Compound; Space group; System; Functional; Remark; Cell volume per atom [A^3/atom]; experimental value
BaMnSb; P4/nmm, #129; -; GGA-PBEsol; not the ground state; 28.2; -
FeSbSe; P21/c; -; PET-OMat-S (machine-learned potential); -; 18.1; -
cubic LaNiO3; -; -; MACE-MPA-0 (machine-learned potential); -; 11.7; LaNiO3 (R-3c): volume = 11.25 Å³/atom (diffraction)
MnZnGa4O8; F-43m; -2% biaxial strain in the (111) plane; r²SCAN; -; 10.3; -